DFT results

ZnMgO₂ [Pmn2₁], +2% uniaxial deformation along [010] by mBJ -> electron effective mass 0.42 m_0
Co₈NbMo₂Ti [P3m1] by SevenNet-l3i5 (machine-learned potential) -> cell volume per atom 12.3 Å³ per atom
Sn₂Cu₃Ag₃ [Amm2], +1% [010] uniaxial strain, lateral dimensions fixed by PBE -> mean nearest-neighbour (NN) spacing 2.752 Å, minimum distance from Sn to its nearest neighbors 2.762 Å, first-shell Sn bond distance (max.) 3.299 Å
AlCd₂Ru [Pm] by PBE -> computed bandgap energy 0.00 eV
Cu2WS4 [P-42m], +3% biaxial strain in the (001) plane, other dimensions held by PBE+D3(BJ) -> ε_s 6.4
SnCs₂GeBr₆ [P4/m], +2.4% (100) biaxial strain by SevenNet-l3i5 (machine-learned potential) -> cell volume per atom 38.9 Å³ per atom
BaSeO₄ [F4̄3m] by PBEsol -> computed minimum direct band gap 3.351 eV
InSc₄N₅ [Immm] by LDA -> cell volume per atom 11.2 Å³ per atom
CdI2-type TiTe₂ by PBE+D3(BJ) -> average DOS within approximately ±0.2 eV of the Fermi level 0.477 states/eV per atom, avg. Fermi velocity v_F 4.596 10⁵ m/s
WSSe, nanosheet, ε_biax = -1.5% in plane by GFN1-xTB (tight binding) (remark: without LO-TO splitting) -> highest Γ-point phonon frequency 430 cm⁻¹
SnSiGe₂ [P3m1], 17% unlike-species pairs, P3m1 ordering by PET-OMAD-S (machine-learned potential) -> energy measured from that of the P3m1 ordering with an unlike-pair fraction of 33% -1.392 meV per atom
SnZn₂SiO₆ [R3], +3% (112̄0) biaxial strain by GLLB-SC (remark: doubtful) -> directionally averaged hole effective mass (harmonic mean) 3.091 m_0
TiO2 [Pnma] by PBEsol -> lattice parameter along the a axis 5.910 Å, lattice constant b 3.718 Å, cell length c 9.008 Å, theoretical density 2.679 g/cc, mean nearest-neighbour (NN) spacing 1.822 Å [measured: TiO2 (rutile, P42/mnm): density = 4.3 g/cm³]
trigonal Te [P3121] by LDA -> polycrystalline shear modulus in the Voigt-Reuss-Hill approximation 24.66 GPa, Young's modulus (Voigt–Reuss–Hill average) 61.29 GPa, elastic modulus C11 59.31 GPa, elastic modulus C12 15.52 GPa, elastic modulus C13 35.48 GPa, elastic modulus C33 87.01 GPa [measured: shear modulus = 16.7 GPa (A8), Young's modulus = 42 GPa (hexagonal), C11 = 32.8 GPa (trigonal, adiabatic), C12 = 8.45 GPa (single crystal), C13 = 24.9 GPa (single crystal), C33 = 70.8 GPa (trigonal, single crystal, 298 K)]
cubic La2O3 [Ia-3], +1.6% biaxial strain in the (111) plane by r2SCAN -> lattice parameter along the a axis 11.45 Å, theoretical density 5.777 g/cc, mean nearest-neighbour (NN) spacing 2.422 Å, minimum distance from La to its nearest neighbors 2.406 Å, first-shell La bond distance (max.) 2.525 Å, relative change in the (111) interplanar spacing -1.484 % [measured: unstrained La2O3 (Ia-3): a = 11.42 Å; unstrained La2O3 (cubic, Ia-3): density = 5.898 g/cm³]
GaGdO₃ [R3c] by PBEsol -> directionally averaged hole effective mass (harmonic mean) 1.998 m_0, largest on-site spin moment 6.787 μB